Simulation summary

AlAs (aluminum arsenide) by WC -> volume 22.9 Å³/atom [experimental value: volume 22.67 Å³/atom (diffraction)]
trigonal Cr<sub>2</sub>MnSb<sub>3</sub> (P-3m1, #164) by LDA (VWN) -> density of states within about 0.4 eV of the Fermi level 0.739 states/eV per atom, spin polarisation near the Fermi level 1.07 %, largest spin moment on one atom 2.666 μB
monoclinic ZrPdNi<sub>2</sub>Si<sub>4</sub> (Pm, #6), +1.5% isotropic strain within the (001) plane by PBEsol -> lattice constant a 5.521 Å, lattice constant b 3.674 Å, lattice constant c 11.17 Å, density 6.307 g/cm³, mean distance to the nearest neighbour 2.371 Å, shortest distance from Zr to its first shell of neighbours 2.692 Å
rhombohedral ZrMoC<sub>2</sub> (R-3m, #166) by PBE -> volume 11.5 Å³/atom
cubic perovskite potassium nickel trifluoride by RPBE -> largest spin moment on one atom 1.635 μB [experimental value: ordered moment 1.9 μB (perovskite, for Ni, neutron diffraction)]
monoclinic ordered W<sub>0.75</sub>Mo<sub>0.25</sub>O<sub>3</sub> (Cm, #8), P = 5 GPa by r2SCAN -> volume 13.6 Å³/atom
tetragonal Sc<sub>2</sub>VIr<sub>5</sub>C<sub>2</sub> (P4/mbm, #127) by PBE -> magnetic moment 0.00 μB/atom
monoclinic SnGeSi<sub>4</sub>N<sub>8</sub> (Pm, #6), -3% isotropic strain within the (001) plane by GFN1-xTB (tight binding) -> energy relative to the unstrained cell 20.25 meV/atom, mean in-plane stress, positive in tension -9.492 GPa